{"formula": "Mo₂VSe₂Te₄", "sg": "P3m1", "xc": "HSE", "calculated band gap [eV]": 0.00}
{"formula": "Hf-Zr-Pt-Pd compound HfZrPt₂Pd₄", "sg": "P4/mmm", "case": "-1.6% biaxial strain parallel to (110)", "xc": "r²SCAN", "remark": "doubtful: the average over energy may be far from the value at the Fermi level itself, and can even change the other way", "density of states within about 0.2 eV of the Fermi level [states/eV per atom]": 0.221}
{"formula": "Ge₅Si₁₀C", "sg": "P3m1", "xc": "r²SCAN", "energy of formation [eV per atom]": 0.16}
{"formula": "cobalt nickel vanadium arsenide (CoNiV₂As₄)", "sg": "P3̄m1", "xc": "SevenNet-l3i5 (machine-learned potential)", "bulk modulus [GPa]": 156}
{"formula": "CdSbO₂F", "sg": "P2₁/m", "case": "under uniaxial strain of -1% in the [010] direction", "xc": "LDA", "calculated band gap [eV]": 1.98}
{"formula": "osmium iridium cobalt silicide (Os₄IrCoSi₂)", "sg": "P4̄m2", "case": "with the lattice vectors of Mo₄IrCoSi₂", "xc": "LDA", "net moment [μB per atom]": 0.20}
{"formula": "Mn₅B₂Si", "sg": "I4/mcm", "xc": "GGA-PBEsol", "lattice constant a [Å]": 5.499, "lattice constant c [Å]": 10.13, "density [g/cm³]": 7.032, "mean distance to the nearest neighbour [Å]": 2.109, "experiment": "a = 5.61, c = 10.44 Å (powder)"}
{"formula": "Ca6Sc2O", "sg": "Fm-3m", "xc": "AM05", "density of states within about 0.2 eV of the Fermi level [states/eV per atom]": 1.869}
{"formula": "IrSb₃Se₃S₅", "sg": "Cm", "xc": "r2SCAN+rVV10", "volume [Å³ per atom]": 23.4}
{"formula": "rubidium scandium ruthenium oxide (Rb₂ScRuO₆)", "sg": "Fm3̄m", "xc": "PBEsol+DMFT", "largest lasting moment of a d shell in the paramagnet [μB]": 0.375, "largest instantaneous moment of a d shell [μB]": 1.735, "mass enhancement of the quasiparticles": 1.194}
{"formula": "Te₃As₄", "sg": "R3̄m", "xc": "r2SCAN+D3(BJ)", "remark": "doubtful: the average over energy may be far from the value at the Fermi level itself, and can even change the other way", "density of states within about 0.2 eV of the Fermi level [states/eV per atom]": 0.095}
{"formula": "LiZr3C2", "sg": "P63/mmc", "xc": "SOGGA", "density of states within about 0.4 eV of the Fermi level [states/eV per atom]": 0.571}